Calculated properties

DFT (r2SCAN) gives TiVPd8 in P4/m an atomic volume of 14.8 Å3/atom.

PET-MAD-S 1.6+D3(BJ) (machine-learned potential) predicts that RuO4 in I-42m (under 1.5 GPa) (remark: without LO-TO splitting) has a highest Γ-point phonon frequency of 965 1/cm.

hybrid DFT (HSE06) predicts that Au2AgZn in Cmmm has a computed band gap of 0.00 eV.

DFT (PBEsol) gives Sr2Zn3Ge in R-3m a bulk elastic modulus of 49 GPa.

OFR2 gives MgGa2GeN4 in I-42m an atomic volume of 11.5 Å3/atom.

hybrid DFT (HSE06) gives TaZrWMo in P4mm a computed band gap of 0.00 eV.

DFT (PBEsol) gives GaAl3As4 in P-4m2 a lowest ω_opt(Γ) (< 0 if imaginary) of 71.22 1/cm, an average lattice thermal conductivity at 300 K of 38.28 W/m-K, a lattice thermal conductivity κ⊥ (normal to c) at 300 K of 40.32 W/m-K, a lattice contribution to the c-axis thermal conductivity at 300 K of 34.20 W/m-K and a directionally averaged lattice thermal conductivity at 300 K without isotope scattering of 38.55 W/m-K.

DFT (PBEsol) predicts that PbZn3S3Te in P3m1 (on the lattice of HgZn3S3Te) has a computed band gap of 0.59 eV.

hybrid DFT (HSE06) gives CsBaHgSb in F-43m a computed band gap of 1.16 eV.

DFT (PBEsol) predicts that Ag3Tl2BiO6 in C2/m (+0.8% biaxial strain in the (100) plane) has a strain energy Es of 0.674 meV/atom and a mean in-plane stress (negative in compression) of 0.811 GPa.

r²SCAN+D3(BJ)-ATM+SOC predicts that TiNb2Sn in P4_2/mmc has an atomic volume of 18.2 Å3/atom.

optPBE-vdW predicts that PdSe2 in Pbca (uniaxially strained by +1% along [100]) has an atomic volume of 21.0 Å3/atom. In the lab, unstrained PdSe2 (Pbca) shows a volume of 21.20 Å³/atom (diffraction).

rVV10 gives Pb2TeCl2 in C2/m a highest Gamma-point phonon wavenumber of the calculated cell of 171.3 1/cm.

DFT (r2SCAN) gives Zn2NiSi in P6_3/mmc a volumetric mass density of 6.890 g/cc, a mean nearest-neighbour distance of 2.412 Å, a lattice parameter a of 3.953 Å, a unit-cell parameter c of 7.750 Å and a Zn-site bond length averaged over the 11 nearest neighbours of 2.619 Å.

DFT (LDA) gives Pb2GeSn in Pmm2 (under 4.5 GPa) (remark: without LO-TO splitting) a highest Γ-point phonon frequency of 227 1/cm.

hybrid DFT (HSE06) gives Mg3Hf4Zr2N3 in P-1 a computed band gap of 0.00 eV.

GFN1-xTB (tight binding) gives Ga4Al2BP7 in R3m an atomic volume of 20.7 Å3/atom.

SevenNet-l3i5 (machine-learned potential) gives PdGaO2 in P63/mmc a polycrystalline shear modulus in the Voigt-Reuss-Hill approximation of 54.82 GPa, a Hill-averaged Young's modulus of 147.3 GPa, a C11 of 211.6 GPa, a C12 of 93.39 GPa, a C13 of 112.3 GPa and a C33 of 438.4 GPa.

rev-vdW-DF2 predicts that In2GaAlAs2P2 in Cm (remark: doubtful: it includes the strain energy of another functional's geometry) has an alloy formation enthalpy from the Cm parent compounds In2GaAlAs4 and In2GaAlP4 of 5.840 meV/atom.

DFT (PBEsol) gives YAgO in P4/nmm an atomic volume of 17.9 Å3/atom.

WC gives Hf2SnGeO8 in Cmm2 an average electron effective mass of 0.41 mₑ.

DFT (r2SCAN) gives ZnIn4Sb4S in R3m a formation energy from the elements of -0.28 eV/atom.

DFT (r2SCAN) predicts that NaAlSe2 in I-42d has an ε(0) of 7.5.

BEEF-vdW predicts that Hg3SeTe2 in I-4m2 (-1.5% uniaxial strain along [100]) (remark: without LO-TO splitting) has a highest Γ-point phonon frequency of 134 1/cm.